Calculated properties

formula & space group & method & remark & formation energy per atom [eV atom⁻¹] & observed \\
\hline
hexagonal B2Ti & - & HSE & doubtful: it includes the strain energy of another functional's geometry & -1.16 & formation enthalpy = -323.9 kJ/mol \\
cubic F6GaNb & Fm-3m & vdW-DF & - & -3.06 & - \\
stannite-type Cu2S4SiZn & - & vdW-DF2 & - & -0.67 & - \\
cubic LaPPd & F-43m & rSCAN & - & -1.12 & - \\
rhombohedral BiCd2Li2P & R3m & GGA-PBEsol & - & -0.31 & - \\
orthorhombic CoGePd5Si2 & Amm2 & r²SCAN & - & -0.50 & - \\
Ti3GeO8 & Pmmm & SevenNet-0 (machine-learned potential) & - & -2.70 & - \\
cubic AgInMgPd & F-43m & SCAN & - & -0.47 & - \\
tetragonal Ag2Cl4Zn & I-4 & GGA-PBEsol & - & -0.75 & - \\
rhombohedral GaN7Sc6 & R-3 & r²SCAN & - & -1.88 & - \\
rhombohedral AlKSe2 & R-3m & BEEF-vdW & - & -1.01 & - \\
tetragonal MoTi2 & I4/mmm & HSE & doubtful: it includes the strain energy of another functional's geometry & -0.01 & - \\
monoclinic ordered LaSn0.75Ge0.25 & Cm & SevenNet-l3i5 (machine-learned potential) & - & -0.81 & - \\
tetragonal Co2Si2Ti & I4/mmm & PET-OMat-S (machine-learned potential) & - & -0.61 & - \\
tetragonal Ag2CuSbSe4 & I-42m & r²SCAN & - & -0.16 & - \\
hexagonal CuGe2La2Pt & P-6m2 & HSE & - & -0.98 & - \\
hexagonal AsBa3N & P6_3/mmc & HSE & - & -0.87 & - \\
orthorhombic Al3GaN3P & Amm2 & GGA-PBEsol & - & -0.85 & - \\
tetragonal Ga2PdSc3 & P4/mmm & GGA-PBEsol & - & -0.74 & - \\
orthorhombic O5RbSr2Ta & Immm & r²SCAN & - & -2.99 & - \\
Pd6AgAu3Sb2 & Cm & WC & - & -0.20 & - \\
tetragonal GeO4Ti & P-42_1m & r²SCAN & - & -2.53 & - \\
orthorhombic Br4O4Sc3V & Fmm2 & rVV10 & - & -2.72 & - \\
trigonal B2Cl2O3Sn & P31m & rVV10 & - & -1.71 & - \\